r2SCAN predicts that spinel Sc2MgSe4 in Fd-3m has an enthalpy of formation of -1.84 eV atom⁻¹.
mBEEF predicts that Nb$_{6}$PtAg in #200 has an electronic DOS in a window of about ±0.2 eV centered on the Fermi energy of 1.111 states/eV per atom.
PBEsol predicts that HfZr2VN4 in Pmmm (on the lattice of HfZr2NbN4) has an electronic DOS in a window of about ±0.2 eV centered on the Fermi energy of 0.451 states/eV per atom, an electron spin polarization in an energy window around E$_{F}$ of 19.30 % and a highest spin magnetic moment among all atomic sites of 1.197 μB.
SevenNet-0 (machine-learned potential) gives TaNb3Pd4 in I4/mmm an incompressibility of 198 GPa.
SCAN predicts that PbGe2Si5 in P3m1 (remark: doubtful: it includes the strain energy of another functional's geometry) has an enthalpy of formation of 0.15 eV atom⁻¹.
HSE06 predicts that alpha-PbO2-type GeO$_{2}$ (+5.4% shear, axes [001] and [010]) has a calculated bandgap energy of 4.10 eV. Experimentally, unstrained GeO2 (rutile, P42/mnm) has a band gap of 4.68 eV (10 K, optical absorption).
BEEF-vdW predicts that Zr$_{2}$MoPd in #123 (remark: without LO-TO splitting) has a maximum zone-center phonon frequency (no LO-TO splitting) of 221 cm^-1.
LDA predicts that ordered Si$_{0.1}$Ge$_{0.9}$ in #119 (uniaxial [110] strain of +1.6%) (remark: without LO-TO splitting) has a maximum zone-center phonon frequency (no LO-TO splitting) of 397 cm^-1.
LDA (VWN) predicts that C49 HfSi$_{2}$ (at p = 8 GPa) has an electronic DOS in a window of about ±0.2 eV centered on the Fermi energy of 0.212 states/eV per atom.
HSE06 gives Au$_{2}$SiSb in #160 an enthalpy of formation of 0.18 eV atom⁻¹.
r2SCAN gives Zr$_{2}$BiSb in #160 (-2.25% strain along the [0001] axis, no transverse cell relaxation) an electronic DOS in a window of about ±0.2 eV centered on the Fermi energy of 0.273 states/eV per atom, a mean Fermi speed of 2.990 10⁵ m/s, a total energy per atom referenced to zero strain of 5.869 meV per atom and an axial stress under uniaxial loading (tensile positive) of -3.313 GPa.
revTPSS gives VNb in #129 an electronic DOS in a window of about ±0.2 eV centered on the Fermi energy of 1.512 states/eV per atom and a mean Fermi speed of 3.920 10⁵ m/s.
r2SCAN predicts that CsBiO$_{2}$ in #15 has a mean bond length at the Cs site for 6-fold coordination of 3.150 Å.
r2SCAN predicts that Sc$_{2}$S$_{2}$Te in #71 (+1.5% biaxial strain parallel to (100)) has a largest S–ligand distance in the first coordination shell of 2.613 Å and a relative change in the (100) interplanar spacing of -0.792 %.
PET-OMAD-S (machine-learned potential) predicts that Mg3CdZn4Te8 in P3m1 has a Hill-averaged shear modulus G$_{H}$ of 16.07 GPa, a Young's modulus (Voigt–Reuss–Hill average) of 42.65 GPa, a c$_{11}$ of 63.76 GPa, a c$_{12}$ of 31.93 GPa, a c$_{13}$ of 25.46 GPa and a c$_{33}$ of 76.07 GPa.
r2SCAN+rVV10 predicts that HfSeTe in P3m1 (at 1.5 GPa) has a volume change of -4.514 %.
PBEsol predicts that anti-ThCr2Si2-type La$_{2}$BiO$_{2}$ (+0.8% biaxial strain parallel to (001)) has an electronic DOS in a window of about ±0.2 eV centered on the Fermi energy of 0.161 states/eV per atom, a total energy per atom referenced to zero strain of 1.253 meV per atom and a mean in-plane stress σ$_{∥}$ (positive = tensile) of 1.064 GPa.
LAK predicts that Cr$_{5}$Al in #123 (remark: doubtful: it includes the strain energy of another functional's geometry) has an enthalpy of formation of -0.04 eV atom⁻¹.
MACE-MPA-0 (machine-learned potential) gives MgRh$_{2}$B$_{2}$ in #139 (remark: without LO-TO splitting) a maximum zone-center phonon frequency (no LO-TO splitting) of 549 cm^-1.
r2SCAN predicts that B$_{4}$P$_{3}$Sb in #38 (uniaxial [001] strain of +1.5%) has a lowest Γ-point phonon frequency excluding acoustic modes (imaginary reported as negative) of 138.6 cm^-1, a direction-averaged lattice contribution to the thermal conductivity at 300 K of 148.3 W/(m·K) and an average κ$_{L}$ at 300 K (isotopically pure) of 167.3 W/(m·K).
r2SCAN gives Re$_{3}$Si in #223 a lowest Γ-point phonon frequency excluding acoustic modes (imaginary reported as negative) of -65.02 cm^-1.
GW (G₀W₀@r2SCAN) gives BaHOI in #186 (at p = 1.5 GPa) a calculated bandgap energy of 6.25 eV.
DD-r2SCANH predicts that CdF$_{2}$ in #156 has a calculated smallest direct gap of 7.413 eV. When CdF2 (Fm-3m) is measured, the smallest direct gap is 8.7 eV.
r2SCAN predicts that Cs$_{3}$Au$_{2}$Cl$_{2}$Br$_{3}$ in #139 has a crystallographic density D$_{x}$ of 4.916 g/cm^3, an average nearest-neighbor distance of 3.020 Å, a cell length a of 5.091 Å, a cell length c of 28.75 Å and a mean bond length at the Au site for 5-fold coordination of 2.734 Å.